Calculated properties

Experimentally, unstrained PtS2 (P-3m1) has a band gap of 0.95 eV (layer-type structure). At the rev-vdW-DF2 level, platinum disulfide (P6$_3$mc, no. 186) (-0.8% equibiaxial strain in (0001)) shows a calculated energy band gap of 0.77 eV.
At the DD-r²SCANH level, Ba$_2$Ga$_2$Al$_2$Se$_5$S$_3$ (P1, no. 1) shows a calculated energy band gap of 3.88 eV.
At the r²SCAN0 level, MgZn$_2$S$_3$ (I-4m2, no. 119) (shear strain of +1.5% between the [001] and [110] directions) shows a calculated energy band gap of 4.62 eV.
According to r²SCAN+D3(BJ), InGaBi2S2 (Cm) (+2.25% shear strain between [001] and [010]) has a calculated energy band gap of 0.65 eV.
At the LDA level, SnSi$_3$ (Cm, no. 8) (+1.5% equibiaxial strain in (001)) shows a calculated energy band gap of 0.25 eV.
Experiment gives InN (P63mc) a band gap of 0.7 eV (approximate). According to HSE06, rock salt indium nitride has a calculated energy band gap of 1.05 eV.
According to PBEsol, Li$_2$GaO$_2$F (P-3m1, no. 164) (cell parameters taken from Li$_2$AlO$_2$F) has a calculated energy band gap of 5.01 eV.
At the LAK level, Ti6Ga2C (P4/mmm) (-1% uniaxial strain along [001]) shows a calculated energy band gap of 0.00 eV.
At the HSE06+D3(BJ) level, CuBrCl (P2$_1$/m, no. 11) (remark: doubtful) shows a calculated energy band gap of 1.69 eV.
According to PBEsol, Cu$_6$Te$_3$Se (R3, no. 146) has a calculated energy band gap of 0.00 eV.
At the optB86b-vdW level, gallium germanium telluride (C2/m, no. 12) shows a calculated energy band gap of 0.16 eV.
At the HSE06 level, ScAlPAs (R3m) (-0.5% biaxial strain in the (11-20) plane) shows a calculated energy band gap of 1.56 eV.
As measured, unstrained Si (phase not stated) has a band gap of 1.17 eV (indirect, X valley). According to HSE06, bct Si (I4/mmm) (-0.75% uniaxial strain along [001]) has a calculated energy band gap of 0.76 eV.
At the HSE06 level, In$_3$Al$_2$N$_4$As (R3m, no. 160) (-3% equibiaxial strain in (10-10), other strain components zero) shows a calculated energy band gap of 0.00 eV.
According to PBE0-1/3, GaAl$_2$As$_3$ (P3m1, no. 156) (-2% equibiaxial strain in (10-10)) has a calculated energy band gap of 2.97 eV.
At the HSE06 level, CsInBr$_3$ (Fm-3m, no. 225) shows a calculated energy band gap of 0.94 eV.
As measured, HfS2 (1T layered, P-3m1) at ambient pressure has a band gap of 2.0 eV. According to HSE06+D3, hafnium disulfide (R-3m, no. 166) (P = 0.5 GPa) has a calculated energy band gap of 1.78 eV.
Experiment gives PdBi2 (α, C2/m) a band gap of 0 eV (a metal, no gap). According to HSE06, PdBi2 (Cmce) has a calculated energy band gap of 0.00 eV.
At the PBEsol+DMFT level, CoRh$_3$Se$_8$ (R-3m, no. 166) shows a calculated energy band gap of 0.00 eV.
According to WC, LiTl2AlF6 (Fm-3m) has a calculated energy band gap of 4.17 eV.
According to HSE06, Sr2CoAuP (P4/mmm) has a calculated energy band gap of 0.00 eV.
Experimentally, YVO4 (zircon, I41/amd) has a band gap of 3.8 eV (single crystal, optical absorption and reflectance). According to HSE06, scheelite-type yttrium orthovanadate (I4$_1$/a, no. 88) has a calculated energy band gap of 4.35 eV.
According to HISS, Pt$_2$Au (I4/mmm, no. 139) (cell parameters taken from Pt$_2$Pd) has a calculated energy band gap of 0.00 eV.
At the HSE06 level, Rb$_2$CsTcO$_4$ (I-4, no. 82) shows a calculated energy band gap of 2.27 eV.
When ScCuO2 (phase not stated) is measured, the optical gap is 3.3 eV. According to GLLB-SC, ScCuO$_2$ (C2/m, no. 12) has a calculated energy band gap of 4.40 eV.
According to HSE12s+SOC, NiTe (R-3m) (+1% uniaxial strain along [1-100]) has a calculated energy band gap of 0.00 eV.
According to HISS, YSc$_3$C$_2$Te$_2$ (P3m1, no. 156) has a calculated energy band gap of 0.00 eV.
At the r2SCAN level, Ag3Sb11 (Cm) shows a calculated energy band gap of 0.68 eV.
According to HSE06, WIn$_2$AsO$_8$ (Cmmm, no. 65) (cell parameters taken from WIn$_2$SbO$_8$) has a calculated energy band gap of 0.00 eV.
At the PBE0+SOC level, CaB$_2$HfO$_6$ (R-3c, no. 167) (-3.6% equibiaxial strain in (0001)) shows a calculated energy band gap of 7.63 eV.
According to evGW@r²SCAN, CdGa4P4Se (R3m) has a calculated energy band gap of 2.46 eV.
According to HSEsol, Ta$_4$WMo (P4/mmm, no. 123) has a calculated energy band gap of 0.00 eV.